DFT results

Ca1 Cr1 O3 (P-1, No. 2) | HSE06 | magnitude of the largest Cr magnetic moment within atomic spheres 1.64 μB [experimental value: Ca1 Cr1 O3 (orthorhombic GdFeO3-type perovskite, Pnma): ordered moment 1.38 μB (powder, for Cr, 1.8 K, zero-field muon spin rotation)]
MgTi8O16 (P1) | HSE06 | magnitude of the largest Ti magnetic moment within atomic spheres 0.63 μB
Bi1 Fe1 O6 Sr2 (Fm-3m, No. 225) | HSE06 | magnitude of the largest Fe magnetic moment within atomic spheres 3.97 μB
Br1 K4 O12 (Im-3, No. 204) | HSE06 | magnitude of the largest O magnetic moment within atomic spheres 0.46 μB
FeAuF6 (R-3) | HSE06 | magnitude of the largest Fe magnetic moment within atomic spheres 4.07 μB | magnitude of the largest Au magnetic moment within atomic spheres 1.06 μB
Na5V3F14 (Cccm) | HSE06 | magnitude of the largest V magnetic moment within atomic spheres 1.53 μB
Cr1 Li1 O7 V2 (C2, No. 5) | HSE06 | magnitude of the largest Cr magnetic moment within atomic spheres 2.40 μB
Ca1 Co1 H4 (Cmcm, No. 63) | HSE06 | magnitude of the largest Co magnetic moment within atomic spheres 0.92 μB
Sr5Ti4MoO15 (Cmmm) | HSE06 | magnitude of the largest Mo magnetic moment within atomic spheres 0.95 μB
Mn1 O6 Pd1 Te1 (P-31c, No. 163) | HSE06 | magnitude of the largest Mn magnetic moment within atomic spheres 4.29 μB
Li4RhZrO6 (C2) | HSE06 | magnitude of the largest Rh magnetic moment within atomic spheres 0.59 μB
F12 Fe1 Sb2 (P-1, No. 2) | HSE06 | magnitude of the largest Fe magnetic moment within atomic spheres 3.50 μB
Ag3 Ni2 O6 Rh1 (C2/m, No. 12) | HSE06 | magnitude of the largest Ni magnetic moment within atomic spheres 1.51 μB | magnitude of the largest Rh magnetic moment within atomic spheres 0.61 μB
Dy6 I1 O12 (R-3, No. 148) | HSE06 (remark: 4f moments left out) | magnitude of the largest O magnetic moment within atomic spheres 0.13 μB | magnitude of the largest I magnetic moment within atomic spheres 0.11 μB
Ca2 Co1 O6 Sb1 (P21/m, No. 11) | HSE06 | magnitude of the largest Co magnetic moment within atomic spheres 3.06 μB
CsHgCdF6 (C2/m) | HSE06 | magnitude of the largest Hg magnetic moment within atomic spheres 0.34 μB | magnitude of the largest F magnetic moment within atomic spheres 0.17 μB
Ir1 Li4 O6 Zr1 (C2, No. 5) | HSE06 | magnitude of the largest Ir magnetic moment within atomic spheres 0.52 μB
La15 Ni8 O32 (Cm, No. 8) | HSE06 | magnitude of the largest Ni magnetic moment within atomic spheres 1.54 μB
C10H10Cl2CuN2 (P21/c, No. 14) | HSE06 | magnitude of the largest Cu magnetic moment within atomic spheres 0.69 μB
In3 Na4 Ni1 O8 (R-3m, No. 166) | HSE06 | magnitude of the largest Ni magnetic moment within atomic spheres 1.35 μB
F5 Ni2 (C2/m, No. 12) | HSE06 | magnitude of the largest Ni magnetic moment within atomic spheres 1.72 μB | magnitude of the largest F magnetic moment within atomic spheres 0.11 μB
Na2 O8 P2 V1 (P21/c, No. 14) | HSE06 | magnitude of the largest V magnetic moment within atomic spheres 0.73 μB | magnitude of the largest O magnetic moment within atomic spheres 0.11 μB
As1 O5 U1 (C2/c, No. 15) | HSE06 | magnitude of the largest U magnetic moment within atomic spheres 0.87 μB
Ag2Ni2O5 (Fmmm) | HSE06 | magnitude of the largest Ni magnetic moment within atomic spheres 0.89 μB | magnitude of the largest O magnetic moment within atomic spheres 0.13 μB